Calculated properties

HISS predicts that Cu8Al (I4/mmm) has a computed band gap of 0.00 eV.

rev-vdW-DF2 predicts that GeSi2C2 (R3m, #160) has a density of states within about 0.2 eV of the Fermi level of 0.125 states/eV per atom.

DFT-HSE06 gives YDS (Fd-3m, #227) (uniaxial strain ∥ [110]: -1%) a computed band gap of 6.67 eV.

DFT-r2SCAN gives LuFeSi (P4/nmm, #129) a lowest optical phonon at the zone centre (negative if imaginary) of 99.70 cm⁻¹.

DFT-r2SCAN predicts that IrSbTe (P21/c, #14) (remark: doubtful: the gap is so narrow that the bands may be crossed or inverted) has a computed smallest direct gap of 0.678 eV.

MACE-MPA-0 (machine-learned potential) predicts that LaCu3O4 (Pm-3n, #223) (P = 4 GPa) has a volume of 11.9 Å³/atom.

DFT-r2SCAN gives RbGaBr6 (P1, #1) (remark: doubtful) a hole mass (harmonic mean over directions) of 3.169 m_e.

PET-OMat-S (machine-learned potential) predicts that NbIrNiAl (P42/mmc) has a volume of 14.6 Å³/atom.

DFT-PBEsol gives KMn2Cl7 (Cmmm, #65) (remark: not the ground state) a volume of 26.1 Å³/atom.

DFT-PBEsol gives MgCrRh2 (P4/mmm) (remark: without LO-TO splitting) a top optical phonon of 315 cm-1.

DFT-PBEsol gives Ni5Al6 (Immm, #71) (biaxially strained by -1% in the (001) plane) a volume of 12.3 Å³/atom.

DFT-HSE06 gives VCo2Pb (Fm-3m, #225) (remark: doubtful: the cell isn't fully relaxed) an energy of formation of 0.14 eV/atom.

DFT-PBEsol predicts that Cs2NaMnH6 (P-3m1, #164) (↑↑ spin arrangement) has a volume of 18.5 Å³/atom.

vdW-DF-C09 gives C2H3P (Cmc21, #36) (P = 1.5 GPa) (remark: without LO-TO splitting) a top optical phonon of 2883 cm-1.

GFN1-xTB (tight binding) gives platinum(IV) selenide (Pa-3, #205) a computed band gap of 0.00 eV. Experimentally, PtSe2 (1T, P-3m1) has a band gap of 0.62 eV (film, bilayer, scanning tunneling spectroscopy).

DFT-r2SCAN gives MgNi2Sb (Fm-3m, #225) a volume of 14.3 Å³/atom. When MgNi2Sb (Fm-3m) is measured, the volume is 13.84 Å³/atom (diffraction).

DFT-HSE06 gives Cs6RbKHg4P4 (Cm, #8) a computed smallest direct gap of 1.253 eV.

DFT-PBEsol gives W2MoCo3 (Pmm2) (at 1.5 GPa) a volume of 12.8 Å³/atom.

DFT-HSE06 predicts that LiVRuSi (F-43m, #216) has an energy of formation of -0.65 eV/atom.

MACE-MPA-0 (machine-learned potential) gives Pb2BO3Br (P321, #150) a shear modulus (Hill average) of 14.07 GPa, a Young's modulus (Hill average) of 36.65 GPa, an elastic constant C11 of 68.14 GPa, an elastic constant C12 of 38.89 GPa, an elastic constant C13 of 12.93 GPa and an elastic constant C33 of 37.34 GPa.

DFT (LDA) gives SnSi5N8 (Pm) (+6.75% shear strain between [010] and [001]) a computed band gap of 3.09 eV.

DFT-r2SCAN predicts that D019 MoCo3 (P63/mmc, #194) has a net moment of 0.48 μB/atom.

PET-OMAD-S (machine-learned potential) gives CdHgSSe (Ima2) (+3% biaxial strain in the (001) plane, other dimensions held) an energy relative to the unstrained cell of 15.86 meV/atom and a mean in-plane stress, positive in tension of 2.983 GPa.

GLLB-SC gives Cd2HgZnS4 (Cm, #8) a computed band gap of 1.66 eV.